At the DFT-r2SCAN level, tetragonal Mn4NiSn4 in P4/mcc, #124 shows a mass density of 6.66 g/cc, an atomization energy per atom of 3.38 eV atom⁻¹ and a density of states at the Fermi level of 0.305 per eV per atom. According to r2SCAN+rVV10, hexagonal CsSc6Mg6B18 in P-62m, #189 has a mass density of 2.71 g/cc, an energy above the convex hull of competing phases of 48 meV/atom, an atomization energy per atom of 5.39 eV atom⁻¹ and a density of states at the Fermi level of 0.28 per eV per atom. At the DFT-r2SCAN level, a (10-2)-oriented surface of triclinic La8LuSc7SbAsSe12S8Br2 in P1, #1 shows a surface energy σ of 0.6 J m⁻². According to the study of adsorption in HSE06 (starting from r2SCAN's structures), a (001)-oriented surface of monoclinic PdAlF5 in C2/c, #15 has a HSE06 adsorption energy of CO of -0.85 eV. According to DFT-HSE06, orthorhombic PbSc2O4 in Pnma, #62 has a computed smallest direct gap of 3.95 eV and a computed Eg (with SOC) of 3.26 eV. According to RPBE, the (001) surface of MgNi8Zn10Ga2Ge3 in Cm has a RPBE E_ads(CO2, molecular) of -0.25 eV. At the DFT-r2SCAN level, a (100)-oriented surface of tetragonal manganese(II) oxide in I-4m2, #119 (on: cation) shows an E_ads(CO) on a metal or metalloid ion of -0.69 eV, an E_ads(H2O) on a metal or metalloid ion of -1.27 eV and an E_ads(CO) − E_ads(H2O) on a metal or metalloid ion of 0.59 eV. At the DFT-r2SCAN level, orthorhombic ordered CdSe0.25S0.75 in Pmn21, #31 shows a volume of 26 Å³ per atom. At the r2SCAN+rVV10 level, triclinic CsLiSnS3 in P-1, #2 shows a volume of 31 Å³ per atom. At the DFT-r2SCAN level, cubic RuSi31 in I-43m, #217 shows a volume of 20 Å³ per atom. At the DFT-r2SCAN level, tetragonal VNi in I41/amd, #141 shows a mass density of 7.61 g/cc, an atomization energy per atom of 4.77 eV atom⁻¹ and a density of states at the Fermi level of 0.703 per eV per atom. According to DFT-r2SCAN, monoclinic KSc8Zr12C16S2Cl6 in C2/m, #12 has a net magnetization of 0.0 Bohr magnetons per atom. At the DFT (LDA) level, a (100)-oriented surface of orthorhombic Ni7AlP in Pmmm, #47 (no spin) shows a surface energy σ of 2.5 J m⁻². At the DFT-r2SCAN level, orthorhombic Mg2GeS4 in Pnma, #62 shows a bulk modulus K of 58 GPa. At the DFT-r2SCAN level, a (110)-oriented surface of tetragonal GaTiO3F in P4/m, #83 shows a surface energy σ of 0.5 J m⁻². According to DFT-r2SCAN, rhombohedral NaCaBiWO6 in R3, #146 has a shear modulus μ of 33 GPa and an E of 90 GPa. According to DFT-r2SCAN, orthorhombic VMn8Si2B9 in Cmcm, #63 has a ΔEf of -0.5 eV atom⁻¹. At the r2SCAN+rVV10 level, triclinic RhZn6GaSb8 in P1, #1 shows a shear modulus μ of 25 GPa and an E of 67 GPa. At the DFT-r2SCAN level, tetragonal Pd4BeI in I4/mmm, #139 shows a ΔEf of -0.2 eV atom⁻¹. According to DFT-r2SCAN, a (112)-oriented surface of orthorhombic TaNiP in Pnma, #62 (no spin) has a vacuum work function of 4.6 eV. According to DFT-r2SCAN, a (21-31)-oriented surface of CaCu5-type ThFe5 has a vacuum work function of 3.7 eV. At the DFT-r2SCAN level, calcium metagermanate perovskite in Pnma, #62 shows a ΔEf of -2.5 eV atom⁻¹. Experiment gives CaGeO3 (P-1) a formation enthalpy of -1280 kJ/mol (298 K, thermochemical tables). At the r2SCAN+rVV10 level, CsThAgPo3 in Cmcm shows a mass density of 7.83 g/cc, an energy above the convex hull of competing phases of -40 meV/atom and an atomization energy per atom of 3.88 eV atom⁻¹. According to DFT-HSE06, orthorhombic BaSrLaAlO5 in Fmmm, #69 has a volume of 15 Å³ per atom.